Crystal; Symmetry; Case; experiment; Theory; Volume [Å³/atom]
Bi4AsO4I; C2/m; +0.75% [001] uniaxial strain; -; r2SCAN; 20.5
copper magnesium arsenide (CuMg4As3); P-6m2; under 2 GPa pressure; -; PBEsol; 20.2
tungsten molybdenum nitride (W2MoN3); P3m1; ε_biax = +2% in the (0001) plane; -; PBE; 12.2
hafnium zirconium selenide (Hf2ZrSe6); P-3m1; ε_biax = +1.2% in the (0001) plane; -; PBE+D3(BJ); 24.7
W4Mo3; Fmm2; -1% uniaxial strain along [010]; -; EAM (force field); 15.7
lanthanum zinc indium arsenide (LaZn2InAs); P4/nmm; -; -; WC; 21.5
Sn2AsI; R-3m; -; -; PET-OMat-S (machine-learned potential); 31.6
Li3Cl2F; I4/mmm; -; -; MS2; 14.6
BaSrSn intermetallic; Imm2; -; -; MACE-MPA-0 (machine-learned potential); 43.1
ZrTa2 intermetallic; I4/mmm; +1.5% [001] uniaxial strain; -; PBEsol; 19.2
Mg3GaN; Pm-3m; -; -; PBEsol; 15.4
indium fluoride; Pm-3m; -; InF3 (R-3c): volume 15.19 Å³/atom (diffraction); PBE; 18.4
lead tin sulfide (PbSn3S4); R-3m; under 1.5 GPa pressure; -; LDA; 23.1
Sr2PtSO6; I4/m; -; -; MACE-MPA-0 (machine-learned potential); 12.7
Ga2AlP3; I-4m2; -; -; LDA; 19.8
ordered Ga1.5Al0.5O3; Cm; -; -; GFN1-xTB (tight binding); 11.1